1. Pd2Te3 (R-3m, #166): r2SCAN+rVV10 modulus of elasticity in shear 28 GPa, Young's modulus 74 GPa
2. wurtzite zinc monosulfide (P63mc, #186): r2SCAN+rVV10 volume 19 Å^3/atom; vs measured: volume = 19.81 Å³/atom (diffraction)
3. BiCa4O4 (I4/mmm, #139): rev-vdW-DF2 formation enthalpy -2.7 eV per atom
4. Ti2AgLaO6 (Pc, #7): r2SCANh volume 12 Å^3/atom
5. B3P2S (R-3m): HSE06+D3 formation enthalpy -0.4 eV per atom
6. BiRu3IrTe3Se4 (R3): optB86b-vdW density 9.55 g/cm^3, energy above the convex hull of competing phases 59 meV per atom
7. Sn27O52 (P2/m), gap: G0W0, wavelength: 589, thickness: 500: r2SCAN with independent particles and G0W0's gap, at 589 nm n at 589 nm (for ħω < direct E_g) 1.95, optical birefringence at λ = 589 nm (provided ħω is below the direct bandgap) 0.126
8. SiAs2S4 (C2, #5): r2SCAN+rVV10 magnetic moment 0.0 μB per atom
9. YCa3B8O15N (P63, #173): r2SCAN meta-GGA ω_max(Γ) without LO-TO splitting 1569 1/cm, strength of the most intense infrared absorption line from 770 to 1250 cm⁻¹, normalised to the whole-spectrum total 18 %, integrated molar absorption coefficient of the strongest IR line from 770 to 1250 cm⁻¹ 5135 km/mol per formula unit, volume-normalised total infrared band strength in the range 770–1250 cm⁻¹ 48.33 km/mol per Å³, wavenumber of the most intense infrared band in the 770–1250 cm⁻¹ region 780 1/cm
10. Ta5Hf4C6 (Cm, #8): r2SCAN meta-GGA K_0 245 GPa
11. MnAl12 (Im-3), (310) surface: r2SCAN meta-GGA electron work function 4.2 eV
12. W2AlLiN4 (P-3m1, #164): r2SCAN meta-GGA magnetic moment 0.0 μB per atom
13. Rb12WO6 (R-3): r2SCAN meta-GGA K_0 4 GPa
14. Pt2FeSc (P4/mmm, #123): r2SCAN meta-GGA density 13.26 g/cm^3, energy above the convex hull of competing phases 69 meV per atom, cohesive energy 5.86 eV per atom, density of states at the Fermi level 0.34 per eV per atom
15. GaNi8Co7 (Cmmm, #65): r2SCAN meta-GGA density 9.17 g/cm^3, energy above the convex hull of competing phases 64 meV per atom, cohesive energy 4.59 eV per atom, density of states at the Fermi level 1.01 per eV per atom
16. GaZnCo2 (I4/mmm, #139): r2SCAN meta-GGA magnetic moment 0.0 μB per atom